DFT results

According to DFT-HSE06, B2 rhodium aluminide (#221) (+0.75% biaxial strain parallel to (001)) has an electronic density of states near the Fermi level (within about 0.2 eV) of 0.174 states/eV per atom and an average Fermi velocity of 8.239 10⁵ m/s.

At the DFT-r2SCAN level, Cu3Pd3In2SnSb (#6) (+1.5% biaxial strain parallel to (001)) shows a volume of 18.2 Å^3/atom.

At the DFT-PBEsol level, 1T-platinum diselenide shows an electronic density of states near the Fermi level (within about 0.2 eV) of 0.283 states/eV per atom and an average Fermi velocity of 4.663 10⁵ m/s.

At the r²SCAN+D3(BJ) level, IrSeF (P3m1) (on the lattice of IrSF) shows a Voigt–Reuss–Hill shear modulus of 40.07 GPa, an E_Hill of 106.2 GPa, a c11 of 230.4 GPa, a c12 of 95.80 GPa and a c13 of 71.81 GPa.

At the PET-OMat-S (machine-learned potential) level, Be2Hg2Se3Te (#8) shows a volume of 24.8 Å^3/atom.

At the DFT (LDA) level, manganese aluminum boride MAB phase shows an electronic density of states near the Fermi level (within about 0.2 eV) of 0.625 states/eV per atom, a spin polarisation near the Fermi level of 13.85 % and a largest single-site spin moment (m_max) of 0.269 μB. Experiment gives it an ordered moment of 0.71 μB (for Mn, 1.6 K, neutron powder diffraction).

According to DFT-PBEsol, Fe2CoMn3 (#10) (-1% biaxial strain parallel to (010)) has a lattice constant a of 4.189 Å, a length of lattice vector b of 2.436 Å, a c-axis length of 5.901 Å, a crystallographic density D_x of 9.252 g cm⁻³, a mean nearest-neighbour (NN) spacing of 2.396 Å and a shortest center-to-vertex distance in the Co coordination polyhedron of 2.408 Å.

According to DFT-HSE06, chalcopyrite cadmium germanium arsenide has a calculated band gap of 0.45 eV. Experiment gives CdGeAs2 (I-42d) a band gap of 0.53 eV.